First-principles data

Task: estimate the r2SCAN result for a neutral carbon-site vacancy (V_C) (next to 4 Si) in HfSi4C5 (#82) (40-atom cell) (remark: doubtful).
Answer: computed largest energy gap near the Fermi level 1.139 eV and computed occupied-unoccupied gap 0.000 eV

Q: What does PBEsol give for a sheet of hafnium zirconium oxide HfZrO4?
A: The electron affinity (EA) is 3.38 eV.

Q: What does PBE give for the (100) surface of LaSbTe (#129) (11.1 Å film)?
A: The surface energy σ is 0.78 J m⁻².

Task: estimate the PBE result for WMoGeSi3 (#6).
Answer: DOS within ~0.4 eV of E_F 0.154 states/eV per atom

Experiment gives undoped H2O (ice, P63/mmc) an optical gap of 7.4 eV (ultraviolet absorption edge).
Q: What does vdW-DF-C09 give for a nitrogen substitutional on oxygen (N_O) in ice VIII (H2O) (25% N)?
A: The computed largest energy gap near the Fermi level is 3.488 eV and the computed occupied-unoccupied gap is 1.357 eV.

In the lab, Li2Te (Fm-3m) shows a volume of 22.93 Å³/atom (diffraction).
Task: estimate the PBEsol result for antifluorite Li2Te.
Answer: V/N 22.3 Å³ per atom

Task: estimate the PBE result for N substituting for O (site 1 of 2) in H-LaBO3 (P21/m) (1 in 18).
Answer: lattice constant a 4.218 Å, cell parameter along the b axis 5.128 Å, cell parameter along the c axis 6.434 Å, mean dopant–nearest-neighbour distance 1.420 Å and volume change per atom 0.594 %

Q: What does PET-MAD-S 1.6 (machine-learned potential) give for the (001) surface of V3Si4As2 (#21) (12.9 Å film)?
A: The surface energy σ is 1.96 J m⁻².